Task: estimate the EAM (force field) result for hcp titanium (remark: without LO-TO splitting).
Answer: maximum zone-center phonon frequency (no LO-TO splitting) 288 cm^-1

Task: estimate the PBEsol result for α-cobalt metal [P6_3/mmc] (uniaxial [0001] strain of +2%, laterally clamped).
Answer: density of states N(E) averaged over approximately E_F ± 0.2 eV 0.886 states/eV per atom, ⟨v_F⟩ 3.690 10⁵ m/s, near-E_F spin polarization -64.64 %, maximum site-projected spin moment 1.596 μB, E_strained − E_unstrained 5.497 meV atom⁻¹ and σ_uniaxial (tensile > 0) 8.539 GPa
When unstrained Co (P63/mmc) is measured, the ordered moment is 1.71 μB (powder, for Co).